Calculated properties

Crystal	Symmetry	System	Theory	Remark	Result	experimental value
InSc3N4	Pmm2	(001) in-plane biaxial strain of +3%	DFT-PBE	-	mean atomic volume 14.3 Å^3/atom	-
silver bifluoride (AgHF2)	R-3m	pressure: 8 GPa	HSE06@PBE	-	computed direct band gap 3.692 eV	-
TiSTe	-	sheet, on the lattice of HfSTe	HSEsol	-	ionization potential (IP) 5.21 eV	-
TiMoCN	P3m1	ε_[0001] = +0.5%, uniaxial	DFT-PBEsol	-	mean atomic volume 10.1 Å^3/atom	-
GeGa2Te4	R-3m	-	optB86b-vdW	-	density of states within about 0.2 eV of the Fermi energy 0.407 states/eV per atom	-
magnesium oxide (MgO)	F-43m	cell parameters taken from ZnO	DFT-PBE	-	arithmetic mean of the Voigt and Reuss shear moduli 47.31 GPa; Young's modulus (Voigt–Reuss–Hill average) 124.7 GPa; single-crystal elastic constant C11 141.9 GPa; single-crystal elastic constant C12 99.69 GPa; single-crystal elastic constant C44 80.49 GPa	unstrained MgO (Fm-3m): Young's modulus = 332 GPa (polycrystal); unstrained MgO (periclase, Fm-3m): shear modulus = 129.4 GPa (298 K, Voigt-Reuss-Hill average)
Ga2Se2Te	R3m	cell parameters taken from Sb2Se2Te	rev-vdW-DF2	doubtful	density of states within about 0.2 eV of the Fermi energy 0.437 states/eV per atom	-
KLaTi2O6	Amm2	-	DFT-PBEsol	-	computed VBM–CBM gap 2.09 eV	-
D019 yttrium trialuminide	P6_3/mmc	ε_biax = -3.6% in the (0001) plane, all other strains zero	DFT-PBEsol	-	computed VBM–CBM gap 0.00 eV	-
PbSn	P4/mmm	-	WC	-	density of states within about 0.2 eV of the Fermi energy 0.585 states/eV per atom; average Fermi velocity 12.07 10⁵ m/s	-
Ta3WO8	Cmmm	-	DFT-r2SCAN	-	mean atomic volume 11.6 Å^3/atom	-
NbMnSi	P-62m	-	WC	-	mean atomic volume 13.5 Å^3/atom	volume = 14.07 Å³/atom (diffraction)
Ca3NCl3	Pm-3m	pressure: 0.5 GPa	DFT-PBEsol	-	mean atomic volume 21.3 Å^3/atom	-
Ta3Cr8Al	P3m1	-	DFT-PBE	-	E_form -0.10 eV per atom	-
GeSi5	P3m1	-	GFN1-xTB (tight binding)	-	mean atomic volume 22.3 Å^3/atom	-
MnCuAs	Pmm2	-	MACE-MPA-0 (machine-learned potential)	-	mean atomic volume 14.7 Å^3/atom	-